WPtCu (P4/nmm), -1% biaxial strain in the (110) plane by r2SCAN => density of states within about 0.2 eV of the Fermi level 0.428 states/eV per atom, energy relative to the unstrained cell 2.501 meV/atom, mean in-plane stress, positive in tension -2.684 GPa
K2YInO4 (P2/m) by r2SCAN (remark: doubtful) => hole mass (harmonic mean over directions) 1.344 m_e
MgHgO2 (C2/c) by PBEsol => static permittivity 10.5
Y2In2Se5S (Cm), -4.5% strain along [001], no Poisson relaxation by PET-OMat-S+D3(BJ) (machine-learned potential) => lowest optical phonon at the zone centre (negative if imaginary) 36.50 cm⁻¹
BaCdO2 (R-3m) by mTASK => mean electron mass 0.34 m_e
Sn2TeSe6 (P-31m) by PET-OMat-S+D3(BJ) (machine-learned potential) => energy of formation -0.27 eV/atom
Zr3FeZn2 (P4/mmm) by HSEsol (remark: doubtful: the run may have ended in a false, metastable or unconverged electronic or spin state; without LO-TO splitting) => top optical phonon 208 cm-1
β-beryllium oxide, uniaxial strain ∥ [001]: -1% by r2SCAN => volume 7.1 Å³/atom; vs expt.: unstrained BeO (P42/mnm): volume 6.97 Å³/atom (diffraction)
Mg2SiGeP4 (I-4) by PBEsol => hole mass (harmonic mean over directions) 0.335 m_e, shear modulus (Hill average) 30.96 GPa, Young's modulus (Hill average) 81.21 GPa, elastic constant C11 114.0 GPa, elastic constant C12 52.52 GPa
Cr2MoFe (Fm-3m), on the lattice of V2MoFe by r2SCAN (remark: doubtful) => lowest optical phonon at the zone centre (negative if imaginary) 231.2 cm⁻¹
LaTeBr (P4/nmm), on the lattice of LaTeCl by r2SCAN (remark: without LO-TO splitting) => top optical phonon 191 cm-1
InAl5P6 (R3) by SCAN => hole mass (harmonic mean over directions) 0.424 m_e
TiCu4 (I4/m) by PET-OMat-S (machine-learned potential) => energy of formation -0.07 eV/atom; vs expt.: TiCu4 (Pnma): formation enthalpy -27.65 kJ/mol (calorimetry)
La3SnO (Pm-3m), (001) plane strained biaxially by +1.6%, remaining dimensions unchanged by WC => density of states within about 0.2 eV of the Fermi level 1.068 states/eV per atom
Hf2SnSb3 (P-4m2), +1.5% biaxial strain in the (100) plane by PET-OMAD-S (machine-learned potential) => lowest optical phonon at the zone centre (negative if imaginary) 63.40 cm⁻¹
La2InSi (Amm2) by TPSS (remark: doubtful: it includes the strain energy of another functional's geometry) => energy of formation -0.58 eV/atom
FeNiAs (P-62m) by rev-vdW-DF2 (remark: not the ground state) => net moment 0.46 μB/atom
scandium niobate (Pnc2) by Hartree-Fock => volume 11.8 Å³/atom
MnAl (Pm-3m) by SevenNet-l3i5 (machine-learned potential) => volume 12.8 Å³/atom
RuPt2AgAl2 (P-4m2) by LDA => density of states within about 0.2 eV of the Fermi level 0.700 states/eV per atom
LaSc4 (I4/mmm), uniaxial strain ∥ [001]: +1.2% by PBEsol => lattice constant a 3.289 Å, lattice constant c 23.76 Å, density 4.118 g/cm³, mean distance to the nearest neighbour 3.237 Å, shortest distance from Sc to its first shell of neighbours 3.223 Å, longest distance from Sc to its first shell of neighbours 3.482 Å
Sn2F3Cl (Cmcm) by PET-MAD-S 1.6 (machine-learned potential) (remark: without LO-TO splitting) => top optical phonon 439 cm-1
Pd3PtPb4 (Pm) by LDA => density of states within about 0.2 eV of the Fermi level 0.354 states/eV per atom
rutile MgF2 (P42/mnm), started as rutile by HSE06 => computed band gap 9.52 eV; vs expt.: band gap 12.4 eV (reflectance)
K2Ag2ThS4 (C2/m) by r2SCAN => static permittivity 11.7
OsGaTl (I4mm) by PET-OMat-S (machine-learned potential) => shear modulus (Hill average) 39.14 GPa, Young's modulus (Hill average) 101.7 GPa, elastic constant C11 163.2 GPa, elastic constant C12 95.94 GPa, elastic constant C13 37.06 GPa, elastic constant C33 122.0 GPa
CdHg3Zn2S6 (P3m1) by PET-MAD-S 1.6 (machine-learned potential) => elastic constant C44 16.16 GPa, Poisson's ratio (Hill average) 0.365, longitudinal speed of sound in a polycrystal 3.741 km/s, transverse speed of sound in a polycrystal 1.723 km/s, elastic Debye temperature 201.2 K
In3Al2P2Sb3 (R3m) by MACE-MPA-0+D3(BJ) (machine-learned potential) => lowest optical phonon at the zone centre (negative if imaginary) 20.68 cm⁻¹
NiGaP (F-43m) by HSE06 (remark: doubtful: it includes the strain energy of another functional's geometry) => energy of formation -0.34 eV/atom
Hf3SSe5 (P31m) by LDA => mean electron mass 0.46 m_e
Co2N (Pnnm) by PET-OMat-S (machine-learned potential) (remark: without LO-TO splitting) => top optical phonon 630 cm-1
Zn3CdAl4As4O4 (P1) by HSE06 => energy of formation -1.08 eV/atom